PBE predicts that Ni₃Cu₃Sn₂ (Pmm2) has a volume of 13.9 A^3/atom.
PBE gives PbSi₇C₈ (P3m1) (under uniaxial strain of -1% in the [0001] direction) a volume of 11.3 A^3/atom.
MACE-MPA-0+D3(BJ) (machine-learned potential) predicts that Sr₂TiSnO₆ (Fm3̄m) has a volume of 12.7 A^3/atom.
PBE+D3(BJ) gives CdI2-type TiTe₂ a volume of 25.1 A^3/atom. When TiTe2 (P-3m1) is measured, the volume is 26.76 Å³/atom (diffraction).